First-principles data

[r²SCAN] ordered Si0.5Ge0.5 in I-4m2, #119: V/N = 16.9 A^3/atom
[GFN1-xTB (tight binding)] TaTi3C4 in P-43m, #215: V/N = 12.0 A^3/atom
[rVV10] 1T-iridium ditelluride: V/N = 25.9 A^3/atom [lab value: IrTe2 (C2): volume 23.77 Å³/atom (100 K, diffraction)]
[GGA-PBEsol] HfVN2 in Imm2, #44: V/N = 10.2 A^3/atom
[vdW-DF-cx] Nb2IrNiSi2 in R-3m: V/N = 16.4 A^3/atom
[MACE-MPA-0 (machine-learned potential)] TaSbSe5 in I4mm: V/N = 47.4 A^3/atom
[BLYP] B2 AuZn in Pm-3m, #221: V/N = 17.6 A^3/atom [lab value: volume 15.48 Å³/atom (diffraction)]
[GGA-PBEsol] SRO in Cmcm, #63: V/N = 11.8 A^3/atom [lab value: SrRuO3 (Pnma): volume 12.08 Å³/atom (diffraction)]